First-principles data

DFT (PBEsol) run on Hf2TiSe3Te3, sheet, both in-plane lattice constants changed by +0.5% finished: calculated band gap = 0.0 eV
DFT (PBEsol) run on C54 titanium disilicide in Fddd, P = 7.5 GPa finished: electronic DOS in a window of about ±0.2 eV centered on the Fermi energy = 0.354 states/eV per atom
DFT (LDA) run on cubic barium zirconate, [111] axis strained uniaxially by +2.4% finished: volume = 15 Å³/atom [expt.: unstrained BaZrO3 (Pm-3m): volume 14.73 Å³/atom (diffraction)]
SevenNet-0 (machine-learned potential) run on CoNi3Si8 in Cmmm finished: volume = 13 Å³/atom